Computed values

With r2SCAN, we obtain for MoCo₃ [No. 221] (remark: doubtful) a longitudinal speed of sound in a polycrystal of 6.739 km/s, a transverse speed of sound in a polycrystal of 3.726 km/s and an elastic Debye temperature of 550.7 K.
With PBEsol, we obtain for Ga₂AlPAs₂ [No. 44] a longitudinal speed of sound in a polycrystal of 5.527 km/s, a transverse speed of sound in a polycrystal of 3.176 km/s and an elastic Debye temperature of 375.4 K.
With PET-MAD-S 1.6 (machine-learned potential), we obtain for Ta₄InTe₄Se₄ [No. 216] a longitudinal speed of sound in a polycrystal of 3.007 km/s, a transverse speed of sound in a polycrystal of 1.335 km/s and an elastic Debye temperature of 150.0 K.
With PET-MAD-S 1.6 (machine-learned potential), we obtain for monteponite (cadmium oxide) a longitudinal speed of sound in a polycrystal of 5.201 km/s, a transverse speed of sound in a polycrystal of 2.592 km/s and an elastic Debye temperature of 368.1 K. When CdO (Fm-3m) is measured, the Debye temperature is 450 K.
Calculations on La₄SbP₃ [No. 221] with PBE (remark: doubtful) yield a longitudinal speed of sound in a polycrystal of 4.712 km/s, a transverse speed of sound in a polycrystal of 2.723 km/s and an elastic Debye temperature of 290.9 K.
Calculations on face-centered cubic copper with PBE+D3(BJ) (remark: doubtful) yield a longitudinal speed of sound in a polycrystal of 5.186 km/s, a transverse speed of sound in a polycrystal of 2.617 km/s and an elastic Debye temperature of 389.7 K. In experiments on Cu (Fm-3m), the longitudinal speed of sound is 4560 m/s, the transverse speed of sound is 2325 m/s (fcc) and the Debye temperature is 343 K (compiled low-temperature limit).
Calculations on lead selenide [No. 225] (in the unit cell of PbS) with PET-MAD-S 1.6 (machine-learned potential) yield a longitudinal speed of sound in a polycrystal of 3.516 km/s, a transverse speed of sound in a polycrystal of 1.746 km/s and an elastic Debye temperature of 195.0 K. Measurements on unstrained PbSe (Fm-3m) find a longitudinal speed of sound of 3200 m/s (300 K, ultrasonic pulse-echo) and a transverse speed of sound of 1750 m/s (300 K, ultrasonic pulse-echo). Measurements on unstrained PbSe (cubic, Fm-3m) find a Debye temperature of 138 K (single crystal).
Calculations on SrTaSbO₆ [No. 216] with SevenNet-0+D3(BJ) (machine-learned potential) yield a longitudinal speed of sound in a polycrystal of 7.087 km/s, a transverse speed of sound in a polycrystal of 4.008 km/s and an elastic Debye temperature of 554.0 K.